crystal & space group & functional & remark & result & experiment \\
\hline
β-Li3TaO4 & C2/c & HSE & - & calculated direct band gap 6.38 eV; ρ 5.92 g/cc; decomposition energy ΔE$_{d}$ (compound minus competing phases) -21 meV/atom & smallest direct gap = 4.85 eV (diffuse reflectance) \\
KAgPdCl6 & R3 & r²SCAN+rVV10 & - & cell volume per atom 25.1 A^3/atom & - \\
D023 MgAg$_{3}$ & I4/mmm, tetragonal & r²SCAN & - & cell volume per atom 17.4 A^3/atom & MgAg3 (Pm-3m): volume = 17.34 Å³/atom (diffraction) \\
NbNi$_{2}$B$_{2}$ & C2/m, monoclinic & GGA-PBE & - & formation enthalpy -0.43 eV per atom & - \\
ThTcB$_{4}$ & Cmmm, orthorhombic & r²SCAN & - & net magnetization 0.00 μB/atom & - \\
Be$_{11}$Al$_{2}$C$_{7}$ & R3m, rhombohedral & r²SCAN & - & net magnetization 0.00 μB/atom & - \\
KNdPdO3 & C2/m & GGA-PBE & - & formation enthalpy -1.92 eV per atom & - \\
Na2EuAu2 & P-3m1 & GGA-PBE & - & formation enthalpy -0.44 eV per atom & - \\
LiCrVCl$_{6}$ & Fdd2, orthorhombic & GGA-PBE & - & largest atomic magnetic moment 2.98 Bohr magnetons; magnetic polarization J 0.35 T; magnetic energy difference ΔE = E$_{other}$ − E$_{FM}$ (lowest-energy other order) 14 meV per magnetic atom & - \\
cesium tetrabromomanganate & Pnma, orthorhombic & r²SCAN+U+rVV10 & - & largest atomic magnetic moment 4.38 Bohr magnetons; magnetic polarization J 0.00 T; magnetic energy difference ΔE = E$_{other}$ − E$_{FM}$ (lowest-energy other order) -1 meV per magnetic atom & - \\
Sr3Ni2O5F2 & I4/mmm & r²SCAN & - & ρ 5.28 g/cc; decomposition energy ΔE$_{d}$ (compound minus competing phases) 89 meV/atom; cohesive energy 5.04 eV per atom; density of states at the Fermi energy 0.13 per eV per atom & - \\
Sc$_{3}$MnSi$_{6}$ & Cmcm, orthorhombic & GGA-PBE & - & formation enthalpy -0.58 eV per atom & - \\
WNBr$_{3}$ & P2$_{1}$/m, monoclinic & r²SCAN+rVV10 & - & rigidity modulus 9 GPa; Young's modulus (Y) 22 GPa & - \\
Sr7V2O6(PO4)2P2 & P-3m1 & r²SCAN+U & - & net magnetization 0.00 μB/atom & - \\
TmHCl$_{2}$ & P6$_{3}$/mmc, hexagonal & optB86b-vdW & 4f levels left out & area-normalized exfoliation energy 17.5 meV/Å²; single-layer E$_{vac}$ − E$_{VBM}$ (E$_{vac}$ − E$_{F}$ for a metal) 7.39 eV; calculated minimum vertical gap of the isolated monolayer minus its band gap 0.12 eV; calculated bandgap difference ΔE$_{g}$ (isolated layer minus bulk crystal) 0.36 eV; ΔE$_{vac}$ across an isolated layer 0.00 eV & - \\
ScCoIn2 & Cmcm & r²SCAN & - & cell volume per atom 19.1 A^3/atom & - \\